{"compound": "sodium gadolinium iodide Na3GdI6", "space_group": "C2", "method": "an estimate of Ce³⁺'s light (r²SCAN+U ΔSCF and a learned potential's force constants)", "estimated Stokes shift of the Ce³⁺ emission [eV]": 0.08, "predicted full width at half maximum of each of the two Ce³⁺ emission sub-bands at 300 K [meV]": 110}
{"compound": "K3GdI3Cl3", "space_group": "R3", "method": "an estimate of Ce³⁺'s light (r²SCAN+U ΔSCF and a learned potential's force constants)", "estimated Stokes shift of the Ce³⁺ emission [eV]": 0.11, "predicted full width at half maximum of each of the two Ce³⁺ emission sub-bands at 300 K [meV]": 126}
{"compound": "strontium lutetium oxide SrLu2O4", "space_group": "Pnma", "method": "an estimate of Ce³⁺'s light (r²SCAN+U ΔSCF and a learned potential's force constants)", "estimated Stokes shift of the Ce³⁺ emission [eV]": 0.31, "predicted full width at half maximum of each of the two Ce³⁺ emission sub-bands at 300 K [meV]": 233}
{"compound": "SrCdGeS4", "space_group": "Ama2", "method": "an estimate of Ce³⁺'s light (r²SCAN+U ΔSCF and a learned potential's force constants)", "estimated Stokes shift of the Ce³⁺ emission [eV]": 0.18, "predicted full width at half maximum of each of the two Ce³⁺ emission sub-bands at 300 K [meV]": 166}
{"compound": "BaAl2O(BO3)2", "space_group": "R32", "method": "an estimate of Ce³⁺'s light (r²SCAN+U ΔSCF and a learned potential's force constants)", "estimated Stokes shift of the Ce³⁺ emission [eV]": 0.11, "predicted full width at half maximum of each of the two Ce³⁺ emission sub-bands at 300 K [meV]": 136}
{"compound": "xenotime YPO4", "method": "an estimate of Ce³⁺'s light (r²SCAN+U ΔSCF and a learned potential's force constants)", "estimated Stokes shift of the Ce³⁺ emission [eV]": 0.09, "predicted full width at half maximum of each of the two Ce³⁺ emission sub-bands at 300 K [meV]": 134}
{"compound": "lanthanum magnesium aluminum oxide LaMgAl3O7", "space_group": "Cmm2", "method": "an estimate of Ce³⁺'s light (r²SCAN+U ΔSCF and a learned potential's force constants)", "estimated Stokes shift of the Ce³⁺ emission [eV]": 0.36, "predicted full width at half maximum of each of the two Ce³⁺ emission sub-bands at 300 K [meV]": 246}
{"compound": "Lu4Al2O9", "space_group": "P21/c", "method": "an estimate of Ce³⁺'s light (r²SCAN+U ΔSCF and a learned potential's force constants)", "estimated Stokes shift of the Ce³⁺ emission [eV]": 0.20, "predicted full width at half maximum of each of the two Ce³⁺ emission sub-bands at 300 K [meV]": 186}
{"compound": "GdLuI6", "space_group": "R3", "method": "an estimate of Ce³⁺'s light (PBEsol ΔSCF and a learned potential's force constants)", "estimated Stokes shift of the Ce³⁺ emission [eV]": 0.15, "predicted full width at half maximum of each of the two Ce³⁺ emission sub-bands at 300 K [meV]": 149}
{"compound": "BaLaGaO4", "space_group": "P212121", "method": "an estimate of Ce³⁺'s light (PBEsol ΔSCF and a learned potential's force constants)", "estimated Stokes shift of the Ce³⁺ emission [eV]": 0.29, "predicted full width at half maximum of each of the two Ce³⁺ emission sub-bands at 300 K [meV]": 222}
{"compound": "Ca3Al3SbSi2O14", "space_group": "P321", "method": "an estimate of Ce³⁺'s light (PBEsol ΔSCF and a learned potential's force constants)", "estimated Stokes shift of the Ce³⁺ emission [eV]": 0.44, "predicted full width at half maximum of each of the two Ce³⁺ emission sub-bands at 300 K [meV]": 275}
{"compound": "SrZnSiS4", "space_group": "Ama2", "method": "an estimate of Ce³⁺'s light (r²SCAN+U ΔSCF and a learned potential's force constants)", "estimated Stokes shift of the Ce³⁺ emission [eV]": 0.12, "predicted full width at half maximum of each of the two Ce³⁺ emission sub-bands at 300 K [meV]": 135}
{"compound": "CaMgS2", "space_group": "P3m1", "method": "an estimate of Ce³⁺'s light (r²SCAN+U ΔSCF and a learned potential's force constants)", "estimated Stokes shift of the Ce³⁺ emission [eV]": 0.18, "predicted full width at half maximum of each of the two Ce³⁺ emission sub-bands at 300 K [meV]": 169}
{"compound": "norsethite BaMg(CO3)2", "space_group": "R-3c", "method": "an estimate of Ce³⁺'s light (PBEsol ΔSCF and a learned potential's force constants)", "estimated Stokes shift of the Ce³⁺ emission [eV]": 0.28, "predicted full width at half maximum of each of the two Ce³⁺ emission sub-bands at 300 K [meV]": 212}
{"compound": "SrAl2S4", "space_group": "Cccm", "method": "an estimate of Ce³⁺'s light (r²SCAN+U ΔSCF and a learned potential's force constants)", "estimated Stokes shift of the Ce³⁺ emission [eV]": 0.07, "predicted full width at half maximum of each of the two Ce³⁺ emission sub-bands at 300 K [meV]": 101}
{"compound": "strontium aluminum fluoride Sr5Al3F19", "space_group": "I4/m", "method": "an estimate of Ce³⁺'s light (r²SCAN+U ΔSCF and a learned potential's force constants)", "estimated Stokes shift of the Ce³⁺ emission [eV]": 0.37, "predicted full width at half maximum of each of the two Ce³⁺ emission sub-bands at 300 K [meV]": 234}